rhombohedral Cd3MgSeTe3 (No. 160) was studied in GGA-PBEsol, where its elastic constant C13 equals 28.14 GPa, its elastic constant C33 equals 67.16 GPa, its elastic constant C44 equals 12.26 GPa, its ν_VRH equals 0.347, its speed of sound (longitudinal, polycrystalline) equals 3.388 km/s and its transverse elastic wave velocity in the polycrystal equals 1.638 km/s.
tetragonal Ba2PH (No. 129) was studied in GGA-PBEsol, where its elastic constant C13 equals 16.91 GPa, its elastic constant C33 equals 97.85 GPa, its elastic constant C44 equals 10.36 GPa and its ν_VRH equals 0.326.
Within GGA-PBEsol, rhombohedral Ni2Co7Y3 (No. 166) is found to have an elastic constant C13 of 98.67 GPa, an elastic constant C33 of 232.6 GPa, an elastic constant C44 of 49.44 GPa, a highest spin moment of any atom of 1.215 Bohr magnetons, a ν_VRH of 0.346 and a speed of sound (longitudinal, polycrystalline) of 5.125 km/s.
Within r²SCAN, tetragonal Tl2AgMnTe4 (No. 121) is found to have an elastic constant C13 of 29.42 GPa, an elastic constant C33 of 35.31 GPa, an elastic constant C44 of 13.57 GPa, a highest spin moment of any atom of 4.367 Bohr magnetons, a ν_VRH of 0.383 and a speed of sound (longitudinal, polycrystalline) of 2.651 km/s.
trigonal GaAl3S4F4 (No. 156) was studied in r2SCAN+D3(BJ), where its elastic constant C13 equals 16.53 GPa, its elastic constant C33 equals 34.16 GPa, its elastic constant C44 equals 11.49 GPa and its ν_VRH equals 0.263.
rhombohedral LiSbSe2 (No. 166) was studied in GGA-PBEsol, where its elastic constant C13 equals 25.16 GPa, its elastic constant C33 equals 61.56 GPa, its elastic constant C44 equals 24.53 GPa, its ν_VRH equals 0.246, its speed of sound (longitudinal, polycrystalline) equals 3.851 km/s and its transverse elastic wave velocity in the polycrystal equals 2.235 km/s.
tetragonal Au2Mn (No. 139) was studied in HISS, where its elastic constant C13 equals 100.3 GPa, its elastic constant C33 equals 173.6 GPa, its elastic constant C44 equals 57.10 GPa, its highest spin moment of any atom equals 4.527 Bohr magnetons and its ν_VRH equals 0.379. Measurements on it find an ordered moment of 3.5 μB (for Mn).
Within GGA-PBEsol, tetragonal Li2O (No. 136) is found to have an elastic constant C13 of 38.24 GPa, an elastic constant C33 of 187.2 GPa, an elastic constant C44 of 56.30 GPa and a ν_VRH of 0.312.
NiAs-type PtSn (P63/mmc) was studied in r²SCAN, where its elastic constant C13 equals 93.09 GPa, its elastic constant C33 equals 301.2 GPa, its elastic constant C44 equals 63.15 GPa, its ν_VRH equals 0.350, its speed of sound (longitudinal, polycrystalline) equals 4.049 km/s and its transverse elastic wave velocity in the polycrystal equals 1.946 km/s.
tetragonal PdNi3 (No. 139) was studied in r²SCAN, where its elastic constant C13 equals 164.0 GPa, its elastic constant C33 equals 287.7 GPa, its elastic constant C44 equals 111.0 GPa, its highest spin moment of any atom equals 0.873 Bohr magnetons, its ν_VRH equals 0.314 and its speed of sound (longitudinal, polycrystalline) equals 5.666 km/s.
rhombohedral CoLa2CaO6 (No. 148) was studied in r²SCAN, where its elastic constant C13 equals 100.9 GPa, its elastic constant C33 equals 255.8 GPa, its elastic constant C44 equals 57.70 GPa, its highest spin moment of any atom equals 0.797 Bohr magnetons, its ν_VRH equals 0.329 and its speed of sound (longitudinal, polycrystalline) equals 6.034 km/s.
Within GGA-PBEsol, tetragonal ordered Mg0.2Cd0.8Se (No. 82) is found to have an elastic constant C13 of 45.46 GPa, an elastic constant C33 of 62.51 GPa, an elastic constant C44 of 22.05 GPa, a ν_VRH of 0.366, a speed of sound (longitudinal, polycrystalline) of 3.705 km/s and a transverse elastic wave velocity in the polycrystal of 1.704 km/s.